DFT results

BiTlSSe (space group C2/m) | DFT-PBE | hole mass (harmonic mean over directions) 0.199 m_e | shear modulus (Hill average) 20.49 GPa | Young's modulus (Hill average) 52.05 GPa
Zn₂SSe (space group Cm) | Stillinger-Weber (force field) | volume 21 Å³/atom
Li₃NaF₄ (space group Pm3̄m) | DFT-PBE | volume 10 Å³/atom
PtPdTe₂ (space group R3m), neutral Pd self-interstitial, 28 atoms per supercell, pure elements as reference | MACE-MPA-0 (machine-learned potential) (remark: doubtful: it includes the strain energy of another functional's geometry) | formation energy 0.0 eV
NbTa₂C₃ (space group I4/mmm), neutral C self-interstitial, 30 atoms per supercell, pure elements as reference | DFT-PBE | formation energy 5.2 eV
HfGeZrTiO8 (space group P2) | PBEsol+U | shear modulus (Hill average) 52.10 GPa | Young's modulus (Hill average) 142.9 GPa | highest zone-centre vibration of the computed cell 807.4 cm⁻¹ | energy of mixing from Hf2ZrTiO8 and Ge2ZrTiO8 in the C222 structure 9.146 meV/atom | Poisson's ratio (Hill average) 0.371 | longitudinal speed of sound in a polycrystal 6.668 km/s
SnGeTe2 (space group Cm) | revPBE | calculated band gap 0.6 eV
VMoS₄ (space group Pmmn), 2D slab, 1L | DFT (LDA) | formation energy -1.1 eV/atom
SnSi₂Ge₃ (space group P3m1), (112̄0) surface, H-terminated 4.0 Å slab | DFT-HSE06 | calculated smallest direct gap 2.738 eV
LuNaS₂ (space group R3̄m), neutral S self-interstitial, 28 atoms per supercell, pure elements as reference | MACE-MPA-0 (machine-learned potential) | formation energy 1.6 eV
Pd₃P₂S₈ (space group P3̄m1), 2D slab, 2-layer stack | DFT-r2SCAN | calculated band gap 1.8 eV; vs measured: Pd3P2S8 (P-3m1): optical gap 2.57 eV (nanostructure, 2 layers, UV-Vis absorption onset)
HfZrO4 (space group P21/m), (010) surface, 3.6 Å film | HSE06@PBE | electron affinity 1.9 eV
Ta₂Hf₂ZrN₅ (space group Imm2) | PET-MAD-S 1.6 (machine-learned potential) | volume 11 Å³/atom
face-centered cubic Ag | PET-MAD-S 1.6 (machine-learned potential) | shear modulus (Hill average) 30.06 GPa | Young's modulus (Hill average) 80.57 GPa | elastic constant C11 107.1 GPa | elastic constant C12 72.35 GPa | elastic constant C44 43.40 GPa; vs measured: shear modulus 29 GPa (fcc), Young's modulus 80 GPa (fcc, 293 K), C11 124 GPa (single crystal, 300 K), C12 93 GPa (single crystal, 300 K), C44 43.7 GPa (single crystal)
ZrBeB (space group P6̄m2), (112̄0) surface, t_film = 6.8 Å | DFT-PBEsol | surface energy 3.1 J/m2
NiPdGeSi (space group P2₁/m) | r2SCAN+rVV10 | formation energy -0.4 eV/atom
MoWO₆ (space group Pmc2₁), 2D slab, 2-layer stack | DFT-PBE | hole mass (harmonic mean over directions) 1.198 m_e
Ti4CN3 (space group P4/mmm), (110) surface, 6.4 Å film | DFT-PBE | surface energy 1.3 J/m2
NiZrSi₂ (space group Pmn2₁), (010) surface, t_film = 11.3 Å | revPBE | calculated band gap 0.0 eV
TaSe₂ (space group P6₃/mmc) | PBE+D3(BJ) | lattice constant a 3.423 Å | lattice constant c 12.70 Å | density 8.734 g/cm³ | mean distance to the nearest neighbour 2.595 Å | mean spacing of the layers 6.348 Å; vs measured: a = 3.437, c = 12.8 Å (powder XRD), density 8.669 g/cm³ (2H)
Na3Ag2Cl5 (space group R-3m), (11-20) surface, 4.0 Å film | DFT-PBE | calculated band gap 3.0 eV
Sb2Te3 (space group R-3m), sheet, 2 layers | DFT-HSE06 | calculated band gap 0.6 eV; vs measured: bulk Sb2Te3 (R-3m): band gap 0.3 eV (300 K)
NiRuSi₄ (space group P4/mmm), (101) surface, t_film = 9.5 Å | r2SCAN+rVV10 | work function 5.2 eV
Hf₃C₂N (space group Immm), (001) surface, t_film = 19.4 Å | DFT-PBEsol | mean distance to the nearest neighbour 2.244 Å | distance between the film's outermost nuclei 17.74 Å | shortest distance between two atoms 2.153 Å
LiMg7 (space group P-6m2), Ag substituting for Mg (site 1 of 4), 1 in 28 | LAK | density of states within about 0.4 eV of the Fermi level 0.331 states/eV per atom
AlScP₂ (space group P3m1) | PET-OMat-S+D3(BJ) (machine-learned potential) | shear modulus (Hill average) 12.42 GPa | Young's modulus (Hill average) 35.27 GPa | elastic constant C11 96.29 GPa | elastic constant C12 54.91 GPa | elastic constant C13 62.33 GPa | elastic constant C33 108.9 GPa
AlZnPdSc (space group F4̄3m), (110) surface, t_film = 11.3 Å | DFT (LDA) (remark: doubtful: it includes the strain energy of another functional's geometry) | surface energy 1.7 J/m2
Mo₂S₃Se (space group C2/m), 2D slab, 2-layer stack | DFT (LDA) | ionization energy 5.3 eV
NbAlO₄ (space group P2₁), (100) surface, t_film = 9.7 Å | DFT-PBEsol | ionization energy 7.5 eV
WC-type MoP, (112̄0) surface, t_film = 9.6 Å | DFT-PBE | work function 4.7 eV
B1 BaSe | DFT-PBE | lattice constant a 6.671 Å | density 4.839 g/cm³ | mean distance to the nearest neighbour 3.336 Å | shortest distance between two atoms 3.336 Å; vs measured: a = 6.6 Å (cubic, 298 K), density 5.02 g/cm³ (cubic, 298 K)
Mg₂Li₃ (space group C2/m), (100) surface, t_film = 7.2 Å | PBE+D3(BJ) | density of states within about 0.2 eV of the Fermi level 0.584 states/eV per atom